Calculated properties

When Ba3In2O6 (I4/mmm) is measured, a = 4.192, c = 21.689 Å (diffraction). DFT-PBEsol predicts that Ba$_3$In$_2$O$_6$ (I4/mmm) has a cell length a of 4.183 angstrom, a lattice parameter c of 21.52 angstrom, a theoretical density of 6.505 g/cm^3, a mean nearest-neighbor separation of 2.243 angstrom and a minimum atomic pair distance r$_{min}$ of 2.073 angstrom. optB86b-vdW predicts that a two-dimensional (2D) nanosheet of CdI2-type hafnium disulfide (1 layer thick) has an IP of 6.47 eV. SCAN predicts that a two-dimensional (2D) nanosheet of SrBiS$_2$F has an IP of 5.32 eV. SevenNet-l3i5 (machine-learned potential) gives a two-dimensional (2D) nanosheet of WSeTe (P6$_3$mc) (1 layer thick) (remark: doubtful: it includes the strain energy of another functional's geometry) a formation energy per atom of -0.31 eV per atom. PBE+D3 gives neutral Ba$_{\mathrm{K}}$ (next to 3 Ba, 7 K and 4 Rb) in Rb$_2$K$_3$Ba$_3$ (Pmma) (32 atoms per supercell) an electronic density of states near the Fermi level (within about 0.4 eV) of 1.170 states/eV per atom. DFT-PBE predicts that B$_{\mathrm{C}}$ (site 2 of 3) in tin carbide (P6$_3$mc) (1 in every 24 substituted) (remark: doubtful) has a net magnetic moment of the simulation cell (spin only) of 0.351 Bohr magnetons and a maximum local spin moment of 0.128 Bohr magnetons. revPBE gives TaNbMo$_3$(11$\bar{2}$0) (R3m) (6.8-Å-thick slab) (remark: doubtful: it includes the strain energy of another functional's geometry) a surface energy per unit area of 2.80 J/m2. DFT-PBE gives Ta2NbCN2 (Amm2) (remark: without LO-TO splitting) a highest-frequency Γ mode without LO–TO splitting of 742 cm^-1. PBEsol+D3 predicts that Ga$_3$P$_2$Sb (Imm2) has an atomic volume of 22.6 Å^3/atom. PBE+D3(BJ) predicts that W$_2$V$_2$S$_7$Se (Pm) (remark: doubtful) has an electronic density of states near the Fermi level (within about 0.4 eV) of 0.445 states/eV per atom. vdW-DF-cx gives a neutral Si vacancy (next to 1 Co, 3 Ni and 1 Si) in HfCoNiSi2 (C2/m) (30-atom cell) an electronic density of states near the Fermi level (within about 0.4 eV) of 0.642 states/eV per atom. DFT-PBEsol gives the (001) surface of Pt2Ge3 (Pnma) (9.3 Å film) a surface energy per unit area of 1.37 J/m2. WC predicts that In$_2$GaAs$_2$Sb(010) (Imm2) (19.3-Å-thick slab) has an electron affinity (EA) of 4.26 eV. DFT-PBEsol gives monoclinic zinc tungstate(001) (4.9-Å-thick slab) a calculated band gap of 3.88 eV. DFT (LDA) predicts that neutral V$_{\mathrm{As}}$ (site 2 of 5) in In$_6$PAs$_5$ (Cm) (pure-element reservoirs, 36-atom supercell) (remark: doubtful: it includes the strain energy of another functional's geometry) has an E$_{form}$ of 2.69 eV. MACE-MPA-0 (machine-learned potential) gives Fe$_{\mathrm{V}}$ in HfVS$_4$ (P$\bar{3}$m1) (1 in every 4 substituted) (remark: doubtful: it includes the strain energy of another functional's geometry) an energy of substitution of 1.84 eV. DFT-PBEsol predicts that CdCrSe$_2$(11$\bar{2}$0) (R3m) (8.3-Å-thick slab) has a mean nearest-neighbor separation of 2.494 angstrom, a film thickness measured between the outermost atomic centers of 6.476 angstrom and a minimum atomic pair distance r$_{min}$ of 2.405 angstrom. PET-OMat-S (machine-learned potential) gives Ca3Ag (Pm-3m) (remark: doubtful: the cell and its end members may not have kept one structure) a mixing energy relative to Ca and Ag in the Fm$\bar{3}$m structure of -62.03 meV atom⁻¹. Measurements on bulk C (diamond, Fd-3m) find a band gap of 5.47 eV. DFT (r2SCAN) gives carbon(111) (Fd$\bar{3}$m) (slab thickness 12.3 Å, H-passivated) a calculated band gap of 3.12 eV. DFT (LDA) predicts that VMoN$_2$(10$\bar{1}$0) (P6$_3$/mmc) (12.1-Å-thick slab) (remark: doubtful: it includes the strain energy of another functional's geometry) has a surface energy per unit area of 3.12 J/m2. PBE+D3(BJ) predicts that Ga$_2$NP(11$\bar{2}$0) (R3m) (3.6-Å-thick slab) (remark: doubtful: it includes the strain energy of another functional's geometry) has a surface energy per unit area of 0.69 J/m2. PBE+D4 gives copper(II) selenide(110) (F$\bar{4}$3m) (7.6-Å-thick slab) a work function of 5.66 eV. DFT (LDA) predicts that a (100) thin film of Ga$_5$As$_2$Sb$_3$ (roughly 8 Å in thickness, a {110} face of the cubic parent, outermost arsenic substituted with nitrogen) has an IP of 4.84 eV. Experiment gives K3Sb (P63/mmc) a formation enthalpy of -188 kJ/mol (hexagonal DO18, 298 K). DFT-PBE predicts that hexagonal potassium antimonide (remark: doubtful: it includes the strain energy of another functional's geometry) has a formation energy per atom of -0.41 eV per atom. DFT (r2SCAN) gives Ru$_3$Ga$_4$ (P$\bar{1}$) an electronic density of states near the Fermi level (within about 0.4 eV) of 0.668 states/eV per atom. DFT-PBEsol predicts that rubidium tin trichloride (P2$_1$/m) (remark: doubtful) has an ε$_∞$ (isotropic average) of 3.455 and a long-wavelength index of refraction (isotropic average) of 1.859. DFT (r2SCAN) predicts that neutral V$_{\mathrm{Mo}}$ in double perovskite Ba$_2$ZnMoO$_6$ (pure-element reservoirs, 40-atom supercell) has an E$_{form}$ of 16.93 eV. HSE03 gives TiPS3 (R-3) a calculated band gap of 0.00 eV. SCAN predicts that zinc-blende aluminum arsenide has a highest Γ-point phonon frequency of the simulation cell of 390.6 cm^-1. DFT-PBEsol predicts that lithium tantalate(010) (Cmcm) (15.1-Å-thick slab) has a surface energy per unit area of 3.14 J/m2. optB88-vdW gives the (100) surface of RhCo (Pmmn) (7.8 Å film) a work function of 4.41 eV. DFT-PBE gives a (111) thin film of cobalt (film thickness ~8 Å) a net magnetic moment μ of 1.68 μ_B/atom.